Simulation summary

| compound | space group | case | method | remark | result | observed |
|---|---|---|---|---|---|---|
| sodium silver copper telluride (Na2AgCuTe2) | P-6m2, no. 187 | - | PBEsol | - | bulk modulus B 33 GPa | - |
| Rh-Zn-In compound Rh3Zn2In | P4/mmm, no. 123 | - | PET-OMat-S (machine-learned potential) | without LO-TO splitting | highest-frequency Γ mode without LO–TO splitting 207 cm⁻¹ | - |
| magnesium tin chloride (MgSnCl6) | R-3, no. 148 | - | HSE06 | - | calculated band gap 3.65 eV | - |
| Mg-Ni-Al compound MgNi2Al | P4/mmm, no. 123 | - | PBEsol | without LO-TO splitting | highest-frequency Γ mode without LO–TO splitting 326 cm⁻¹ | - |
| Cl | Cmce | at 8 GPa | rVV10 | - | cell volume per atom 19.8 Å3/atom | Cl (Cmce) at ambient pressure: volume = 28.86 Å³/atom (113 K, diffraction) |
| D03 Mg3Y | - | - | HSEsol | - | calculated band gap 0.00 eV | - |
| Ag-Au-In compound AgAuIn2 | Amm2, no. 38 | at the lattice parameters of AgZnIn2 | HSEsol | doubtful: the k-mesh, or the interpolation on it, may be too coarse | density of states within about 0.2 eV of the Fermi energy 0.282 states/eV per atom; avg. Fermi velocity vF 12.21 10⁵ m/s | - |
| AgGeBi | P3m1, no. 156 | - | PBEsol | - | softest optical mode frequency at q = 0 (negative if unstable) 47.73 cm⁻¹ | - |
| barium silver arsenide (Ba2AgAs) | R-3m, no. 166 | - | B1WC | - | calculated band gap 1.33 eV | - |
| LuH2S2Cl | P21/m, no. 11 | - | HSE06 | - | mean first-shell distance ⟨R⟩ for the S site 1.343 Å | - |
| zirconium molybdenum sulfide (ZrMoS4) | Pmmn, no. 59 | uniaxial strain ∥ [100]: +2.4% | r2SCAN+D3(BJ) | without LO-TO splitting | highest-frequency Γ mode without LO–TO splitting 387 cm⁻¹ | - |
| ordered In0.75Ga0.25As0.25Sb0.75 | R3m, no. 160 | - | LDA | - | bulk modulus B 51 GPa | - |